CsNaSi2O5 (Pna21): theory against experiment

### Volume
| source | value | notes |
|---|---|---|
| expt. | 15.50 Å³/atom | diffraction |
| r2SCAN | 15.71 Å³/atom | calculated |